Calculated properties

revTPSS gives NiPtRu2 (Pmmm) a computed band gap of 0.0 eV.
In experiments on TiO2 (P42/mnm), the band gap is 3.0 eV (rutile, bulk). HSE03 gives rutile TiO2 (P42/mnm) a computed band gap of 3.0 eV.
HSE06@PBE gives AlGa2InO6 (R3) (-4.5% uniaxial strain along [1-100], other dimensions held) a computed band gap of 4.3 eV.
HSE06 predicts that BaSrHfPbO6 (F-43m) has a computed band gap of 4.1 eV.
HSE06@PBE gives PbGeS2 (Pmc21) a computed band gap of 1.6 eV.
PBEsol gives NbCl2Br2 (Cm) (at 3 GPa) a computed band gap of 0.7 eV.
HSE06 predicts that YGaN2 (P3m1) has a computed band gap of 2.1 eV.
PBEsol gives Pt3Pd (P4/mmm) (on the lattice of PdNi3) a computed band gap of 0.0 eV.
GW (G0W0 from PBE) gives Ba2LaNbO6 (C2/m) a computed band gap of 4.4 eV.
WC predicts that a two-dimensional (2D) nanosheet of NbSe2 (-0.75% biaxial strain in its plane) has a computed band gap of 0.0 eV.
PBEsol gives Mo2WNbSe8 (P3m1) (at 4 GPa) a computed band gap of 0.0 eV.
PBE gives RuTiPb2O6 (Fm-3m) (on the lattice of Ba2TiRuO6) a computed band gap of 0.0 eV.
PBEsol gives PtCo2Si6 (P-3m1) (on the lattice of Co2NiSi6) a computed band gap of 0.0 eV.
HSE06@PBE predicts that ZrHf3O8 (Amm2) (+3.38% shear strain between [010] and [100]) has a computed band gap of 6.2 eV.
r²SCAN+D4 gives In3Sb2As (C2221) a computed band gap of 0.0 eV.
PBEsol gives VWTa3C5 (R3m) a computed band gap of 0.0 eV.
GW (G0W0 from PBE) gives In2SeS (P-3m1) (-4.5% biaxial strain in the (0001) plane) a computed band gap of 2.0 eV.
In experiments on AlGa2N3 (alloy, P63mc), the band gap is 4.09 eV (film, photoluminescence peak). HSE06@PBE predicts that AlGa2N3 (P3m1) (+1.5% biaxial strain in the (0001) plane) has a computed band gap of 3.6 eV.
PBE0 predicts that GaTlY2O6 (R3) has a computed band gap of 3.7 eV.
GW (G0W0 from PBEsol) predicts that beta-NaS (+3% biaxial strain in the (11-20) plane) has a computed band gap of 2.7 eV.
r²SCAN+D3(BJ) gives In2GaAlO6 (R3) (+3% uniaxial strain along [0001]) a computed band gap of 2.5 eV.
PBE predicts that a two-dimensional (2D) nanosheet of HfSe2 (+0.8% uniaxial strain in its plane, at right angles to a shortest lattice vector) has a computed band gap of 0.4 eV.
PBEsol gives Cu2SrGe2 (I4/mmm) a computed band gap of 0.0 eV.
LDA gives B5N3Sb2 (R3m) a computed band gap of 0.0 eV.
GW (G0W0 from PBE) gives Al4P3N (P-43m) a computed band gap of 1.2 eV.
When Al0.5Ga1.5O3 (alloy, monoclinic beta, C2/m) is measured, the band gap is 5.15 eV (film, XPS energy loss onset). HSE06@PBE gives Ga3AlO6 (R3) (-1.6% biaxial strain in the (10-10) plane) a computed band gap of 5.2 eV.
HSE06@PBE gives Zn2HgCd3Te6 (P3m1) (at 3 GPa) a computed band gap of 1.2 eV.
vdW-DF-C09 predicts that Ni2PdCo2Fe5 (P4/mmm) (+1.5% uniaxial strain along [001]) has a computed band gap of 0.0 eV.
HSE06 gives SrBaOSe (P4/mmm) (at 2 GPa) a computed band gap of 2.8 eV.
r2SCAN gives AlNbN (P4/nmm) a computed band gap of 0.0 eV.
LDA gives Zr2I3Br3 (Pm) (at 1 GPa) a computed band gap of 0.0 eV.
PBEsol predicts that MgCdZn2O4 (P3m1) (-2% uniaxial strain along [1-100]) has a computed band gap of 0.4 eV.